{"compound": "MgY2", "space_group": "Cmcm", "system": "(001) surface, 13.5 Å film", "method": "HSE06", "theoretical band gap [eV]": 0.0}
{"compound": "Al₃Nb₂Ru", "space_group": "No. 194", "system": "(10-10)-oriented surface, 8.9 Å film", "method": "r2SCAN", "theoretical band gap [eV]": 0.0}
{"compound": "Hf2Cu2SnSiAsP", "space_group": "I212121", "method": "OFR2", "theoretical band gap [eV]": 0.0}
{"compound": "chloromagnesite (Cl₂Mg)", "method": "HSE06+D3", "theoretical band gap [eV]": 7.0, "experiment": "band gap = 9.2 eV"}
{"compound": "Ni2Cu", "space_group": "I41/amd", "system": "(001) surface, 20.9 Å film", "method": "HSE06", "theoretical band gap [eV]": 0.0}
{"compound": "Pt₈Zr", "space_group": "No. 139", "system": "(110)-oriented surface, 11.9 Å film", "method": "r2SCAN", "theoretical band gap [eV]": 0.0}
{"compound": "Ba₂S₆SnTe", "space_group": "No. 31", "method": "r2SCAN", "theoretical band gap [eV]": 0.8}
{"compound": "La₂PtSe", "space_group": "No. 166", "method": "HSE06", "theoretical band gap [eV]": 0.0}
{"compound": "C₄MoTi₂Zr", "space_group": "No. 160", "system": "(11-20)-oriented surface, 6.2 Å film", "method": "PBEsol", "theoretical band gap [eV]": 0.0}
{"compound": "As₂Be₂LiNa", "space_group": "No. 164", "method": "TASK", "theoretical band gap [eV]": 2.4}
{"compound": "Ir8Pt", "space_group": "I4/mmm", "method": "HSE06", "theoretical band gap [eV]": 0.0}
{"compound": "LiNaRb₂Te₂", "space_group": "No. 115", "method": "DD-r2SCANH", "theoretical band gap [eV]": 3.8}
{"compound": "Ni₂Si₂Sr", "space_group": "No. 139", "system": "(101)-oriented surface, 3.7 Å film", "method": "HISS", "theoretical band gap [eV]": 0.0}
{"compound": "ZrS3", "system": "sheet", "method": "PBEsol", "theoretical band gap [eV]": 1.0}
{"compound": "FeCoNi3", "space_group": "I4mm", "method": "HISS", "theoretical band gap [eV]": 0.0}
{"compound": "Np₂Se₅", "space_group": "No. 137", "system": "(001)-oriented surface, 15.5 Å film", "method": "PBEsol", "theoretical band gap [eV]": 0.0}
{"compound": "Li₆NbO₈Ta", "space_group": "No. 6", "method": "r2SCAN", "theoretical band gap [eV]": 5.8}
{"compound": "Al₃As₂GaPSb", "space_group": "No. 38", "method": "vdW-DF3-opt2", "theoretical band gap [eV]": 0.6}
{"compound": "AlAsCaO", "space_group": "No. 186", "system": "(11-20)-oriented surface, 5.8 Å film", "method": "HSE06", "theoretical band gap [eV]": 2.4}
{"compound": "BaSi₂", "space_group": "No. 191", "system": "(10-11)-oriented surface, 17.3 Å film", "method": "HSE06", "theoretical band gap [eV]": 0.0, "experiment": "bulk BaSi2 (phase not stated): band gap = 1.3 eV (indirect, approximate)"}
{"compound": "Cl₄Hf₂STe₃", "space_group": "No. 8", "method": "r2SCAN+D3(BJ)", "theoretical band gap [eV]": 0.8}
{"compound": "GeScTe", "system": "(100) slab, about 10 Å thick (on the ordered crystal's own axes), with Se for the outermost Te", "method": "HSE06", "theoretical band gap [eV]": 0.0}
{"compound": "ordered Ga₀.₇₅Al₀.₂₅As", "space_group": "No. 156", "system": "(11-20)-oriented surface, 4.0 Å film", "method": "PBE0@PBE", "theoretical band gap [eV]": 3.3, "experiment": "Ga0.75Al0.25As (alloy, F-43m): band gap = 1.81 eV (film, 300 K, direct, reflectivity)"}
{"compound": "AsClSe", "space_group": "No. 186", "system": "2D form, 2 layers", "method": "HSE06+D3(BJ)", "theoretical band gap [eV]": 1.0}
{"compound": "Cu₂In₂Sb", "space_group": "No. 12", "system": "(110)-oriented surface, 10.5 Å film", "method": "LDA", "theoretical band gap [eV]": 0.0}
{"compound": "Au₄In₂Sb", "space_group": "No. 166", "system": "(11-20)-oriented surface, 5.4 Å film", "method": "HSE12", "theoretical band gap [eV]": 0.0}
{"compound": "CuLa₄Zn", "space_group": "No. 123", "system": "(110)-oriented surface, 10.5 Å film", "method": "r2SCAN", "theoretical band gap [eV]": 0.0}
{"compound": "BaLa₃", "space_group": "No. 123", "method": "HSE06", "theoretical band gap [eV]": 0.0}
{"compound": "CuMgNiY", "space_group": "No. 216", "system": "(110)-oriented surface, 4.6 Å film", "method": "r2SCAN", "theoretical band gap [eV]": 0.0}
{"compound": "GaTe", "space_group": "No. 166", "system": "2D form, 3 layers", "method": "HISS", "theoretical band gap [eV]": 1.5, "experiment": "GaTe (C2/m): band gap = 1.67 eV (nanostructure, 4 layers, room-temperature photoluminescence peak)"}
{"compound": "Au₂K₂Te₄Th", "space_group": "No. 12", "method": "MS-B86bl", "theoretical band gap [eV]": 1.0}
{"compound": "AlCTaZr", "space_group": "No. 186", "method": "r2SCAN", "theoretical band gap [eV]": 0.0}